DFT results

## CoPt3O6 (space group Cmmm), at 8 GPa
LDA+U results
remark: not the ground state
maximum spin magnetic moment on a single atom: 2.690 μB

## Ca5VO6 (space group C2/m), +1% uniaxial strain along [010]
DFT-PBEsol results
remark: not the ground state
maximum spin magnetic moment on a single atom: 2.245 μB
elastic strain energy: 0.765 meV atom⁻¹
uniaxial stress (+ tensile, − compressive): 1.925 GPa

## Sr2MnO2Cl2 (space group I4/mmm)
MS1 results
maximum spin magnetic moment on a single atom: 4.481 μB

## AcCuF6 (space group C2/m), at 10 GPa
DFT (LDA) results
maximum spin magnetic moment on a single atom: 1.045 μB

## NdSF (space group Cmme)
PBEsol+U results
maximum spin magnetic moment on a single atom: 2.911 μB

## CrSiTe3 (space group R-3), +1.6% uniaxial strain along [1-100]
HISS results
maximum spin magnetic moment on a single atom: 3.534 μB
experiment: unstrained CrSiTe3 (rhombohedral van der Waals layered, R-3): ordered moment 2.8 μB (single crystal, for Cr, 2 K, isothermal magnetization)

## CoPd7 (space group Fm-3m)
DFT-HSE06 results
maximum spin magnetic moment on a single atom: 2.586 μB
Poisson's ratio (Voigt–Reuss–Hill average): 0.337
longitudinal wave velocity of the polycrystalline aggregate: 4.709 km/s
speed of sound (shear waves, polycrystal): 2.333 km/s
elastic-constant Debye temperature TD: 317.7 K

## ordered Ni2Sn0.5Si0.5O4 (space group F-43m), at 2 GPa
TM results
maximum spin magnetic moment on a single atom: 1.622 μB

## Rb4RuO4 (space group C2/m), +3.38% shear strain between [100] and [010]
DFT-HSE06 results
maximum spin magnetic moment on a single atom: 1.143 μB
elastic strain energy: 0.511 meV atom⁻¹
shearing stress: 0.220 GPa

## NaFeO6Br (space group P312), on the lattice of NaFeO6I
LDA+U results
maximum spin magnetic moment on a single atom: 2.058 μB

## tetragonal copper nitroprusside (FeCuC5N6O), +2.4% biaxial strain in the (001) plane
DFT-HSE06 results
maximum spin magnetic moment on a single atom: 0.815 μB
elastic strain energy: 11.00 meV atom⁻¹
mean in-plane stress σ∥ (positive = tensile): 3.458 GPa

## Co2CrTe4 (space group P-42m)
HISS results
remark: not the ground state
maximum spin magnetic moment on a single atom: 2.916 μB